| Compound | Space group | Method | Volume [A^3/atom] | experimental value |
|---|---|---|---|---|
| NiCe2Se4 | P21/m, #11 | r2SCAN | 23.8 | - |
| Mn2MgCuBa2F14 | P-1, #2 | r²SCAN+U | 13.2 | - |
| ScMgZnAl | Pmmm | r2SCAN | 18.4 | - |
| Au3Mg2Sr | Cmcm, #63 | r2SCAN | 22.8 | - |
| FeZnBa2O6 | Fm-3m, #225 | r²SCAN+U | 12.7 | - |
| Sc3Te | Pnma | r2SCAN | 24.2 | - |
| V6Zr2Sb9 | P4/nmm, #129 | r2SCAN | 20.8 | - |
| AlPt6Sc | P4/mmm, #123 | r2SCAN | 15.2 | - |
| Co3Cr3B4 | Amm2, #38 | r2SCAN | 8.7 | - |
| IrCo3Se8 | C2/m, #12 | r²SCAN+rVV10 | 18.3 | - |
| Ga2Hg2I7 | P1, #1 | r²SCAN+rVV10 | 38.9 | - |
| MgH4C4O6 | I222, #23 | r2SCAN | 8.8 | volume 9.49 Å³/atom (273 K, diffraction) |
| calcium hydroxybromide | P63mc, #186 | r2SCAN | 17.3 | - |
| Pb6(BAs4O16)(AsO4) | P-4 | r2SCAN | 15.9 | - |
| InNiTi | P-62m, #189 | r2SCAN | 15.8 | - |
| NbCu2Zn | P4/mmm | r2SCAN | 13.6 | - |
| VNpCaO6 | P21/c, #14 | r²SCAN+U | 13.8 | - |
| Zn3PtMg | P21/m, #11 | r2SCAN | 15.8 | - |
| PbRh3O6 | Cmmm | r2SCAN | 11.7 | - |
| Ga4Au3PtLa2 | P-4m2, #115 | r2SCAN | 20.5 | - |
| Au2MnSn | P4/mmm | r2SCAN | 18.9 | - |
| AlFeBr6 | Cm, #8 | r²SCAN+U+rVV10 | 33.8 | - |
| AlAu2Ag2 | Cmc21, #36 | r2SCAN | 17.4 | - |
| Sc5Si6 | Cmmm, #65 | r2SCAN | 17.8 | - |